Simulation summary

[DFT (PBEsol)] MnCdC₂O₆ (space group R-3, #148) (remark: doubtful): hole mass (harmonic mean over directions) = 3.521 m_e
[r2SCAN meta-GGA] Cd₂STe (space group Cm, #8), under biaxial strain of +3% in the (010) plane, other dimensions fixed: mean distance to the nearest neighbour = 2.671 Å, shortest distance from Cd to its first shell of neighbours = 2.583 Å, longest distance from Cd to its first shell of neighbours = 2.915 Å
[DFT (PBEsol)] Hf₄CAs₄ (space group I4/mmm, #139): formation energy = -0.29 eV per atom
[DFT (PBEsol)] GaBO₂S (space group Ima2, #46), strained +1.2% in shear between [010] and [001]: energy relative to the unstrained cell = 0.099 meV/atom, shear stress = 0.208 GPa
[Tersoff (force field)] zinc-blende SiGe: volume = 21.3 Å³ per atom
[HSE06 hybrid DFT] Sc₅InN₆ (space group C2/m, #12), ε_biax = +1% in the (100) plane: calculated smallest direct gap = 2.401 eV
[HSE06 hybrid DFT] CdCl2-type nickel(II) chloride (space group R-3m, #166), ε_biax = -2% in the (0001) plane: largest spin moment on one atom = 1.624 μB; vs measured: unstrained NiCl2 (R-3m): ordered moment 2.11 μB (for Ni)
[PBE+U] K2MnNiO3 (space group P212121): magnetic moment = 1.00 μB per atom
[SevenNet-0 (machine-learned potential)] PbGe₉ (space group R3m, #160) (remark: without LO-TO splitting): highest zone-center phonon = 207 cm⁻¹
[HSE06@PBE] wurtzite magnesium telluride, uniaxial strain ∥ [1-100]: +3%: calculated smallest direct gap = 3.164 eV; vs measured: unstrained MgTe (β, wurtzite, P63mc): band gap 3.49 eV (direct)
[DFT (PBEsol)] Mg2Sb (space group I4/mmm): bulk modulus = 49 GPa
[DFT (PBE)] bcc sodium: volume = 37.8 Å³ per atom; vs measured: volume 37.98 Å³/atom (78 K, diffraction)
[optB88-vdW] Ta₃NbS₈ (space group Pmm2, #25), ε_biax = +0.5% in the (010) plane (remark: doubtful): density of states within about 0.4 eV of the Fermi level = 0.633 states/eV per atom
[SevenNet-0 (machine-learned potential)] SnGe₈Si (space group Cm, #8), ε_biax = +3% in the (001) plane: volume = 25.1 Å³ per atom
[DFT (PBE)] IrPtGeSi (space group Pm), -1% biaxial strain in the (010) plane: lattice constant a = 5.513 Å, lattice constant b = 3.674 Å, lattice constant c = 6.111 Å, density = 13.09 g/cm³, mean distance to the nearest neighbour = 2.451 Å, shortest distance from Ge to its first shell of neighbours = 2.472 Å
[DFT (PBE)] Sb₂OTe₂, freestanding sheet, biaxial in-plane strain ε = -1.5%: electron affinity = 3.76 eV
[DFT (PBE)] CeNO₄ (space group I4₁/amd, #141): largest spin moment on one atom = 0.923 μB
[GFN1-xTB (tight binding)] GaB₃N₂P₂ (space group Cm, #8): bulk modulus = 158 GPa
[GFN1-xTB (tight binding)] LiTi₃S₆ (space group P-3m1, #164) (remark: doubtful: it relaxed to a cell whose proportions differ from the given one's by over 8%; without LO-TO splitting): highest zone-center phonon = 421 cm⁻¹
[PBE+D3(BJ)] TiSn₃S₇Se (space group P3m1, #156), uniaxial strain ∥ [1-100]: -2.4%, transverse dimensions constant: energy relative to the unstrained cell = 5.041 meV/atom, uniaxial stress, positive in tension = -3.051 GPa
[revPBE] TaWS₂Se₂, freestanding sheet: density of states within about 0.2 eV of the Fermi level = 0.474 states/eV per atom
[DFT-LDA] Hg₂ZnTe₃ (space group C2, #5): formation energy = -0.15 eV per atom
[GW (G₀W₀@PBEsol)] CaTiO2Se (space group P3m1): calculated band gap = 1.90 eV
[DFT (PBEsol)] CuAlAsCl (space group R3m, #160), ε_biax = -2.4% in the (0001) plane: electron effective mass = 0.19 electron masses